Calculated properties

Hf$_3$GeO$_8$ (space group P2/m), P = 3 GPa by DFT (PBE) → mean atomic volume 11.8 Å3/atom
MgCdHg3ZnTe6 (space group P1), +2.4% uniaxial strain along [010] by DFT (LDA) → mean atomic volume 32.4 Å3/atom
Ni3In2PBr (space group R3m) by DFT (PBEsol) → mean atomic volume 16.3 Å3/atom
TaGe$_2$Sb (space group P3m1) by rev-vdW-DF2 → mean atomic volume 24.7 Å3/atom
AlN (aluminum nitride) (space group Fm$\bar{3}$m), P = 10 GPa by MACE-MPA-0+D3(BJ) (machine-learned potential) → mean atomic volume 7.8 Å3/atom; vs observed: AlN (P63mc) at ambient pressure: volume = 10.43 Å³/atom (diffraction)
PtIrCs$_4$F$_{12}$ (space group P$\bar{3}$m1) by DFT (PBE) → mean atomic volume 20.4 Å3/atom
GeBiSbS4 (space group I-4m2) by DFT (PBE) → mean atomic volume 24.9 Å3/atom
TaSiCSn (space group Pmm2) by PET-OMat-S (machine-learned potential) → mean atomic volume 17.1 Å3/atom
Mg$_3$Al$_3$InSc$_2$O$_{12}$ (space group Cm), +1% equibiaxial strain in (001) by DFT (r2SCAN) → mean atomic volume 11.0 Å3/atom
Cu$_2$MgO$_4$ (space group R3m) by MACE-MPA-0 (machine-learned potential) → mean atomic volume 10.5 Å3/atom
ordered W$_{0.375}$Mo$_{0.625}$N (space group Cm), uniaxial strain ∥ [001]: +1% by PET-OMat-S (machine-learned potential) → mean atomic volume 10.2 Å3/atom
Cu$_3$Ba$_2$LuO$_6$ (space group P4/mmm), uniaxial strain ∥ [001]: +2.4% by PET-OMat-S (machine-learned potential) → mean atomic volume 15.3 Å3/atom; vs observed: unstrained Cu3Ba2LuO6 (P4/mmm): volume = 14.55 Å³/atom (diffraction)
AlGa$_2$As$_3$ (space group I$\bar{4}$m2) by DFT (PBEsol) → mean atomic volume 23.1 Å3/atom
Pb5Se2Te3 (space group C2/m), +1% biaxial strain in the (001) plane by MACE-MPA-0 (machine-learned potential) → mean atomic volume 33.8 Å3/atom
hexagonal GST-147 by rev-vdW-DF2 → mean atomic volume 31.6 Å3/atom
VBiMg$_2$N$_4$ (space group I$\bar{4}$m2) by DFT (PBEsol) → mean atomic volume 11.1 Å3/atom
CoVSi$_2$ (space group P4/mmm) by DFT (r2SCAN) → mean atomic volume 11.5 Å3/atom
Al$_2$GaAs$_3$ (space group P3m1) by DFT (PBEsol) → mean atomic volume 22.9 Å3/atom
IrNi2Si6 (space group Immm) by DFT (PBEsol) → mean atomic volume 13.8 Å3/atom
GaBAsSb (space group Pmm2) by DFT (PBEsol) → mean atomic volume 20.3 Å3/atom
Ga$_8$CoGd$_2$ (space group P4/mmm) by PBE+U → mean atomic volume 18.6 Å3/atom
Mo$_2$Ti$_2$ZrN$_5$ (space group C2/m), -3% equibiaxial strain in (001) by PET-OMat-S (machine-learned potential) → mean atomic volume 10.0 Å3/atom
ordered Sn$_{1.5}$Si$_{1.5}$Ge$_2$C (space group Pmm2), +1% equibiaxial strain in (100) by DFT (r2SCAN) → mean atomic volume 20.3 Å3/atom
ZnCd$_4$Mg$_2$Se$_7$ (space group R3m) by DFT (PBEsol) → mean atomic volume 26.8 Å3/atom
Co$_2$Fe$_3$Mn$_3$ (space group P$\bar{4}$m2) by PET-OMat-S (machine-learned potential) → mean atomic volume 11.4 Å3/atom
WCrAl8 (space group C2/m) by PET-OMat-S (machine-learned potential) → mean atomic volume 15.1 Å3/atom
BaNiSTe (space group Pmm2), at 2 GPa by PET-OMat-S (machine-learned potential) → mean atomic volume 25.2 Å3/atom
rock-salt lithium chloride (space group Fm$\bar{3}$m) by CHGNet 0.3.0 (machine-learned potential) → mean atomic volume 17.0 Å3/atom; vs observed: volume = 17.00 Å³/atom (diffraction)
ordered Sn$_{0.4}$Ge$_{0.6}$S$_{0.4}$Te$_{0.6}$ (space group Cm), uniaxial strain ∥ [010]: -1.6% by DFT (r2SCAN) → mean atomic volume 27.1 Å3/atom
theta-TaN (space group P-6m2), +2.4% uniaxial strain along [1-100] by MACE-MPA-0 (machine-learned potential) → mean atomic volume 11.0 Å3/atom; vs observed: unstrained TaN (P-6m2): volume = 10.78 Å³/atom (diffraction)
SiO$_2$ (silica) (space group Cmcm) by DFT (PBEsol) → mean atomic volume 18.8 Å3/atom; vs observed: SiO2 (P3221): volume = 12.58 Å³/atom (298 K, diffraction)
HfAl$_2$BaO$_6$ (space group P2$_1$/m) by DFT (PBEsol) → mean atomic volume 13.7 Å3/atom